DFT results

HISS predicts that Ba5Mg (space group C2/m, #12) has a K0 of 9 GPa.

HLE17 gives Cs2PdSe2 (space group Immm) a computed smallest valence-to-conduction band gap at the same k-point of 1.507 eV.

As measured, unstrained Ru2Ge3 (Pbcn) has a volume of 14.68 Å³/atom (diffraction). MACE-MPA-0 (machine-learned potential) gives Ru2Ge3 (space group R-3c, #167) (under biaxial strain of +0.5% in the (10-10) plane) a mean atomic volume of 17.0 Å³ per atom.

HSE06 gives HfNiCuAl (space group P-3m1, #164) a computed bandgap energy of 0.00 eV.

r²SCAN predicts that aluminum monoselenide (AlSe) (space group Fm-3m, #225) has a N(E) within ~0.2 eV of EF of 0.436 states/eV per atom and a Fermi-surface average of vF of 8.575 10⁵ m/s.

r²SCAN predicts that SrCaRu2O6 (space group C2/m, #12) has a N(E) within ~0.4 eV of EF of 0.624 states/eV per atom, a modulus of rigidity (Hill average) of 91.95 GPa, a Hill-averaged Young's modulus of 234.9 GPa, a ν_VRH of 0.277, a polycrystalline longitudinal elastic wave velocity vl of 6.980 km s⁻¹ and an isotropic aggregate VS of 3.874 km s⁻¹.

SevenNet-0 (machine-learned potential) gives Hf3Ge2SiN8 (space group R3m, #160) a lowest optical-branch frequency at the BZ center (negative for an imaginary mode) of 48.63 1/cm.

PET-OMat-S (machine-learned potential) predicts that Ru2RhNi2Ga5 (space group R-3m) (+1% uniaxial strain along [0001]) has a mean atomic volume of 13.4 Å³ per atom.